Sc3TiN4 (Pm-3m)
functional: PBEsol
mean atomic volume: 11 Å³/atom

cubic boron arsenide
functional: TPSS
mean atomic volume: 14 Å³/atom
experiment: volume 13.63 Å³/atom (diffraction)

half-Heusler VFeSb, at 8 GPa
functional: r2SCAN
mean atomic volume: 15 Å³/atom

RuCuAl2 (P4/mmm, tetragonal)
functional: PW91
mean atomic volume: 14 Å³/atom

NbPd2 (Immm, orthorhombic)
functional: PBEsol
mean atomic volume: 15 Å³/atom

B1 barium selenide, -1% biaxial strain in the (001) plane
functional: PET-MAD-S 1.6 (machine-learned potential)
mean atomic volume: 36 Å³/atom
experiment: unstrained BaSe (Fm-3m): volume 35.94 Å³/atom (diffraction)

CaZn2As2 (P-3m1)
functional: PBE
mean atomic volume: 21 Å³/atom
experiment: volume 21.03 Å³/atom (diffraction)

CdMgSSe (P3m1)
functional: PBEsol
mean atomic volume: 25 Å³/atom

Zn2SeTe (P-4m2), -3.6% biaxial strain in the (001) plane
functional: PBE
mean atomic volume: 25 Å³/atom

BGaP2 (P-4m2, tetragonal)
functional: PBE
mean atomic volume: 16 Å³/atom

antifluorite potassium sulfide
functional: PET-MAD-S 1.6 (machine-learned potential)
mean atomic volume: 34 Å³/atom
experiment: volume 33.65 Å³/atom (diffraction)

cubic perovskite cesium calcium bromide (Pm-3m, cubic)
functional: r2SCAN
mean atomic volume: 37 Å³/atom

LaPb3Te4 (Pm-3m, cubic)
functional: LDA
mean atomic volume: 33 Å³/atom

indium (In) (I4/mmm, tetragonal)
functional: LDA
mean atomic volume: 25 Å³/atom
experiment: volume 26.14 Å³/atom (diffraction)

magnesium silicide (Mg2Si) (Fm-3m, cubic)
functional: PBE
mean atomic volume: 22 Å³/atom
experiment: volume 21.34 Å³/atom (diffraction)

BeZnS2 (R3m), +1% uniaxial strain along [0001]
functional: PBEsol
mean atomic volume: 17 Å³/atom

antifluorite beryllium carbide, -0.8% uniaxial strain along [111]
functional: PBEsol
mean atomic volume: 7 Å³/atom
experiment: unstrained Be2C (Fm-3m): volume 6.77 Å³/atom (diffraction)

SnGeO4 (Cmmm, orthorhombic)
functional: MACE-MPA-0 (machine-learned potential)
mean atomic volume: 11 Å³/atom

3C-SiC (F-43m)
functional: PBE
mean atomic volume: 10 Å³/atom
experiment: volume 10.35 Å³/atom (diffraction)

LaZn (Pm-3m, cubic), -1% biaxial strain in the (110) plane
functional: PBEsol
mean atomic volume: 25 Å³/atom
experiment: unstrained LaZn (Pm-3m): volume 26.37 Å³/atom (diffraction)

LaSnPb2 (P4/mmm, tetragonal)
functional: WC
mean atomic volume: 29 Å³/atom

Cu (Fm-3m)
functional: r2SCAN
mean atomic volume: 11 Å³/atom
experiment: volume 11.81 Å³/atom (diffraction)

antifluorite potassium selenide
functional: PBEsol
mean atomic volume: 37 Å³/atom
experiment: volume 37.69 Å³/atom (diffraction)

hcp Ru (P63/mmc)
functional: PBEsol
mean atomic volume: 13 Å³/atom
experiment: volume 13.55 Å³/atom (diffraction)

AgCuIn2 (P3m1, trigonal)
functional: r2SCAN
mean atomic volume: 20 Å³/atom

Al2PSb (P-4m2, tetragonal), +2% uniaxial strain along [100]
functional: PBEsol
mean atomic volume: 25 Å³/atom

γ-TiCu (P4/nmm, tetragonal), +3% biaxial strain in the (001) plane
functional: PET-OMat-S (machine-learned potential)
mean atomic volume: 15 Å³/atom
experiment: unstrained TiCu (P4/nmm): volume 14.22 Å³/atom (diffraction)

half-Heusler hafnium nickel tin, at 12 GPa
functional: r2SCAN
mean atomic volume: 17 Å³/atom
experiment: HfNiSn (F-43m) at ambient pressure: volume 18.77 Å³/atom (diffraction)

AlB2-type NbB2 (P6/mmm), -1% uniaxial strain along [0001]
functional: rev-vdW-DF2
mean atomic volume: 9 Å³/atom

tetragonal CsO2 (I4/mmm)
functional: r2SCAN
mean atomic volume: 23 Å³/atom
experiment: volume 24.55 Å³/atom (diffraction)

zinc-blende gallium phosphide
functional: PBEsol
mean atomic volume: 20 Å³/atom
experiment: volume 20.24 Å³/atom (diffraction)

RbO3Br (R3m, rhombohedral)
functional: LDA
mean atomic volume: 16 Å³/atom